Simulation summary

| formula | symmetry | system | method | result | observed |
|---|---|---|---|---|---|
| Al2PSb | R3m | in the Al2PAs lattice | GGA-PBEsol | nearest-neighbor distance averaged over all atoms 2.374 Å; mean Sb-site bond distance (CN = 4) 2.510 Å | - |
| cubic BAs | F-43m | +3% biaxial strain in the (001) plane | WC | directionally averaged hole effective mass (harmonic mean) 0.211 m0 | - |
| wurtzite ZnS | P63mc | +1.6% uniaxial strain along [0001] | HSE06@PBE | calculated energy gap 3.4 eV | unstrained ZnS (2H, P63mc): band gap 3.91 eV (2 K, gap at Gamma) |
| NaLi3I4 | Pm-3m | - | rSCAN | bulk elastic modulus 19 GPa | - |
| fluorite-type CoSi2 | Fm-3m | pressure: 20 GPa | GGA-PBE | volume per atom 12 A^3/atom | CoSi2 (Fm-3m) at ambient pressure: volume 12.87 Å³/atom (diffraction) |
| Pd2In3 | P-3m1 | - | GGA-PBE | DOS within ~0.2 eV of E_F 0.310 states/eV per atom | - |
| CrB-type NbB | Cmcm | - | GGA-PBE | DOS within ~0.2 eV of E_F 0.237 states/eV per atom; average band velocity magnitude at E_F 5.887 10⁵ m/s | - |
| SnSi3 | Fmm2 | -0.5% biaxial strain in the (001) plane | r2SCAN0 | calculated energy gap 1.3 eV | - |